Computed values

According to HSE06, Ca5O8Y2 in C2/m, monoclinic has a calculated band gap of 5.4 eV.
At the optB86b-vdW level, Cu2LuO4Y in R-3m, rhombohedral shows a calculated band gap of 2.6 eV.
At the HSE06 level, AsInMgTe in P-3m1, trigonal shows a calculated band gap of 0.0 eV.
At the DD-RSH-CAM with spin-orbit coupling level, ZnGa2GeN4 in P-42m shows a calculated band gap of 3.1 eV. Experimentally, ZnGa2GeN4 (alloy, P63mc) has a band gap of 3.02 eV.
At the DD-RSH-CAM level, CsNdS2 in R-3m, rhombohedral (remark: 4f levels left out) shows a calculated band gap of 3.7 eV.
At the HSE06 level, Al5As4Sb in I-4, tetragonal shows a calculated band gap of 2.0 eV.
According to an optimally tuned hybrid with spin-orbit coupling, CaMg2N6Zr3 in Fddd, orthorhombic has a calculated band gap of 1.2 eV.
According to HSE06, Ca3OSn in P6_3/mmc, hexagonal has a calculated band gap of 0.8 eV.
At the HSE06 level, CsPa3O2N4 in P21/m shows a calculated band gap of 2.4 eV.
At the HSE06 level, barium platinate (BaPtO3) in P6_3/mmc, hexagonal shows a calculated band gap of 1.6 eV.
At the HSE06 level, Pb3Ir2S3 in R-3 shows a calculated band gap of 0.6 eV.
According to HSE06, MnO6Ti2 in P2_1/c, monoclinic has a calculated band gap of 2.3 eV.
According to HSE06, BaO4RbSb in Pnma, orthorhombic has a calculated band gap of 4.5 eV.
At the HSE06 level, As2O6Sr in P-31m, trigonal shows a calculated band gap of 5.7 eV.
At the r²SCAN+D4 level, Sc2ZrC2Bi2 in R-3m shows a calculated band gap of 0.0 eV.
According to HSE06, Ag2As3Li4Na3 in Cc, monoclinic has a calculated band gap of 0.8 eV.